Compound, Symmetry, expt., Functional, Remark, Result
MnNi6Al, P4/mmm, "Mn0.5Al0.5Ni3 (alloy, Pm-3m): saturation moment per atom = 0.465 μB (Spontaneous magnetisation extrapolated to 0 K)", r²SCAN, -, maximum magnetic moment on an individual atom 3.51 Bohr magnetons; magnetization 0.84 T; magnitude of the spin polarization at the Fermi level 25 %; min(E_non-FM) − E_FM 40 meV per magnetic atom
Mn3Pd, P-4m2, -, r²SCAN, -, maximum magnetic moment on an individual atom 3.97 Bohr magnetons; magnetization 0.00 T; magnitude of the spin polarization at the Fermi level 0.00 %; min(E_non-FM) − E_FM -207 meV per magnetic atom
Sc3MoN4, Pm-3m, -, HSE, -, maximum magnetic moment on an individual atom 1.36 Bohr magnetons; magnetization 0.00 T
MnPd5S, P4/mmm, -, r2SCAN+rVV10, -, maximum magnetic moment on an individual atom 4.29 Bohr magnetons; magnetization 0.00 T; magnitude of the spin polarization at the Fermi level 0.00 %; min(E_non-FM) − E_FM -8 meV per magnetic atom
SrMnSbF, P4/nmm, -, r²SCAN, -, maximum magnetic moment on an individual atom 4.12 Bohr magnetons; magnetization 0.00 T; min(E_non-FM) − E_FM -347 meV per magnetic atom
Ni2O3, R-3, -, r²SCAN, -, maximum magnetic moment on an individual atom 1.47 Bohr magnetons; magnetization 0.00 T; min(E_non-FM) − E_FM -19.2 meV per magnetic atom
h-YMnO3, P63cm, "ordered moment = 3 μB (hexagonal P6_3cm, for Mn, approximate value, below Neel temperature, neutron diffraction); YMnO3 (hexagonal, P63cm): saturation moment per atom = 0.04 μB (in a saturating field, average per Mn over oxygen-deficient strained film on Al2O3 with coexisting ferromagnetic and antiferromagnetic regions, SQUID magnetometry)", r²SCAN, the magnetic order is undecided, maximum magnetic moment on an individual atom 3.17 Bohr magnetons; magnetization 0.25 T; min(E_non-FM) − E_FM -39 meV per magnetic atom
Zr3CuGa3, C2/m, -, r²SCAN, the magnetic order is undecided, maximum magnetic moment on an individual atom 0.15 Bohr magnetons; magnetization 0.04 T; magnitude of the spin polarization at the Fermi level 8 %; min(E_non-FM) − E_FM 3 meV per magnetic atom